Simulation summary

We ran BEEF-vdW on an In atom occupying a Ta lattice site in rhombohedral tantalum disulfide in R-3m, rhombohedral (1 out of 8) and found that its mean density of states in a window of roughly ±0.4 eV centred on E_F is 0.426 states/eV per atom.
We ran HSE on a (010)-oriented slab of PdMgF4 (~13 Å slab cut parallel to {110} of the tetragonal parent structure, with Br occupying the outermost F sites) and found that its calculated band gap E_g is 0.00 eV.
We ran HSE on a Fe atom occupying a Si lattice site in orthorhombic Mg2GeSiN4 in Pmn21, orthorhombic (1 out of 4) and found that its calculated widest gap in the density of states around E_F is 1.699 eV, its calculated gap between the highest occupied and lowest unoccupied levels is 1.254 eV, its net magnetic moment of the simulation cell (spin only) is 4 μB and its max. atomic spin moment m_s is 3.307 μB.
When hexagonal Zr3Hf2Sb3 in P63/mcm, hexagonal is calculated with r²SCAN+SOC, the mean density of states in a window of roughly ±0.4 eV centred on E_F is 0.777 states/eV per atom.
We ran PET-MAD-S 1.6 (machine-learned potential) on orthorhombic cesium lead chloride in Pnma, orthorhombic and found that its average volume per atom is 33.8 Å^3/atom. Measurements on CsPbCl3 (Pm-3m) find a volume of 35.22 Å³/atom (diffraction).
We ran SCAN+rVV10 on monoclinic Au3AgCa2Si2S8 in P2, monoclinic and found that its average electron effective mass is 0.31 m₀.
When a 2D slab of Mo2S2SeTe is calculated with HISS (remark: doubtful), the E_vac − E_VBM is 5.58 eV.
When cubic MoW2Nb (110) in F-43m, cubic (slab thickness = 4.5 Å) is calculated with r²SCAN, the surface energy is 3.05 J m⁻².